Simulation summary

Formula & Space group & System & Method & Result & measured \\
\hline
AlBN$_2$ & No. 26 & temperature: 300, mass of: B, mass: 40.0 & Boltzmann equation in the hybrid HSE06, with B's mass set to 40 & orientationally averaged κ$_{ph}$ at room temperature from the BTE with HSE06 force constants and an artificial mass for one element 49.15 W/(m K); κ$_L$ along the highest-κ$_L$ direction with one element's mass modified (BTE, HSE06, 300 K) 54.53 W/(m K); HSE06 Boltzmann-transport lattice thermal conductivity κ$_l$ along the poorest-conducting direction at room temperature after mass substitution on one element 40.07 W/(m K); phonon thermal conductivity anisotropy (highest/lowest direction) at room temperature from the Boltzmann equation in HSE06, with mass substitution on one element 1.36; average isotopically pure lattice thermal conductivity at room temperature (BTE, HSE06, atomic mass of one element changed) 52.07 W/(m K); average phonon linewidth-to-frequency ratio at room temperature from the HSE06 Boltzmann transport equation with the mass of one element altered 0.96 % & - \\
Ta$_3$NaO$_8$ & No. 14 & (21$\bar{2}$) surface plane & r2SCAN & surface formation energy 1.13 J/m^2 & - \\
InZn$_2$NaTe$_4$ & No. 121 & - & HSEsol & high-frequency relative permittivity 6.76; lowest zone-center optical phonon frequency 39 cm^-1; wavenumber of the highest vibrational mode at the Brillouin zone center with TO–LO splitting 215 cm^-1 & - \\
ordered Bi$_2$Te$_{2.5}$S$_{0.5}$ & No. 166 & - & HSE06+D3 & ΔE$_f$ -0.29 eV per atom & - \\
spinel Rh$_2$ZnO$_4$ & - & temperature: 300, mass of: Zn, mass: 112.4 & Boltzmann equation in r²SCAN, with Zn's mass set to 112.4 & directionally averaged κ$_L$ at room temperature from the r2SCAN phonon BTE with one element's mass altered 34.97 W/(m K); largest eigenvalue of κ$_{lat}$ (r2SCAN, phonon BTE, T = 300 K, one element's mass altered) 34.97 W/(m K); smallest principal component of the lattice thermal conductivity tensor at room temperature from the Boltzmann transport equation with r²SCAN and a modified mass for one element 34.97 W/(m K); r2SCAN-BTE phonon thermal conductivity anisotropy factor (highest/lowest direction) at room temperature after changing the atomic mass of one element 1.00; isotopically pure average lattice thermal conductivity at room temperature (r2SCAN, BTE, one element's mass changed) 35.98 W/(m K); mean relative phonon linewidth at room temperature (BTE, r2SCAN, one element's mass changed) 0.47 % & - \\
La$_3$As$_2$Se & No. 71 & - & r2SCAN & electron–phonon coupling constant times mean square phonon energy (r2SCAN, including any spin–orbit correction) 57 meV²; ω$_{ln}$ 15.7 meV & - \\
C40 TaSi2 & P6222 & - & r2SCAN & average volume per atom 14.4 Å3/atom & volume 14.47 Å³/atom (diffraction) \\
PbBrCl & No. 62 & - & HSE06 & calculated band gap E$_g$ 4.35 eV & - \\
Ag$_{2}$BeGeSe$_{4}$ & I$\bar{4}$, tetragonal & - & r²SCAN+rVV10 & ΔE$_f$ -0.40 eV per atom & - \\
Ac$_4$P$_3$S & No. 65 & - & r²SCAN+rVV10 & G 44 GPa; Young modulus 110 GPa & - \\
KBaBi2O6 & I-42m & - & r2SCAN & bulk modulus 121 GPa & - \\
Ho$_5$SiSe$_5$ & No. 12 & - & r2SCAN & bulk modulus 68 GPa & - \\